Calculated properties

Experimentally, CsGaS2 (C2/c) has a volume of 30.83 Å³/atom (diffraction). According to PBE, CsGaS2-mC16 (C2/c, #15) has a volume of 33.1 Å³ per atom.
At the HSEsol level, RaSrI4 (P212121, #19) shows a volume of 44.6 Å³ per atom.